Simulation summary

| crystal | space group | case | measured | functional | remark | result |
|---|---|---|---|---|---|---|
| WMoS2Se2 | Pm, no. 6 | - | - | DFT-r2SCAN | doubtful: it includes the strain energy of another functional's geometry | E_form -0.8 eV atom⁻¹ |
| AgGaSn | I4mm, no. 107 | -1% biaxial strain in the (001) plane | - | DFT-PBEsol | - | length of lattice vector a 3.101 angstrom; c-axis lattice parameter 12.33 angstrom; calculated density 8.296 g/cm3; ⟨d_NN⟩ 2.884 angstrom; shortest bond length from Ga to its first coordination sphere 2.792 angstrom; first-shell Ga bond distance (max.) 3.172 angstrom |
| ScYN2 | P3m1, no. 156 | - | - | DFT-PBE | - | E_form -1.7 eV atom⁻¹ |
| K2Mn6O13 | C2/m, no. 12 | - | - | DFT-r2SCAN | - | maximum site-projected spin moment 3.000 Bohr magnetons |
| zinc-blende ZnS | - | - | shear modulus 31.5 GPa (295 K, Voigt-Reuss-Hill average of measured elastic constants), Young's modulus 74.5 GPa (Cleartran grade) | Stillinger-Weber (force field) | - | Voigt–Reuss–Hill shear modulus 21.84 GPa; Young's modulus E in the Hill approximation 60.00 GPa; ΔE (vs. R3m phase) -0.01 meV/atom |
| CsRb3H4 | Pm-3m, no. 221 | - | - | HSE06@PBE | - | theoretical energy gap 3.4 eV |
| Li2BaTa2O7 | I4/mmm | - | - | PBE0@PBE | - | theoretical lowest direct bandgap 5.036 eV |
| W2IrPt | Pmm2, no. 25 | +2% uniaxial strain along [010] | - | MACE-MPA-0 (machine-learned potential) | - | atomic volume 15 Å³ per atom |
| BiAsS4 | I4_1/a, no. 88 | - | - | DFT-PBEsol | - | E_form 0.0 eV atom⁻¹ |
| CsRbMnHgF6 | P4_2/mmc, no. 131 | - | - | HSEsol | - | net magnetic moment μ 0.5 μB per atom |
| BeCd2HgTe4 | Pm, no. 6 | +0.75% biaxial strain in the (010) plane | - | DFT-PBE | - | first-shell Hg bond distance (max.) 2.884 angstrom; lattice strain Δd/d_0 of the (010) planes -0.598 % |
| TiW2 | Cmmm, no. 65 | - | - | revPBE | - | atomic volume 16 Å³ per atom |
| t-hafnia | - | +3% uniaxial strain along [100] | - | DFT-r2SCAN | - | E_strained − E_unstrained 7.086 meV/atom; σ (uniaxial, tension positive) 6.776 GPa |
| B3Sb2As | Imm2 | - | - | SCAN | - | electron effective mass m* 0.30 mₑ |
| B3PAs2 | Imm2 | - | - | HSE06@PBE | - | theoretical lowest direct bandgap 2.587 eV |
| HfZrTiTe6 | P3m1, no. 156 | - | - | DFT (LDA) | - | theoretical energy gap 0.0 eV |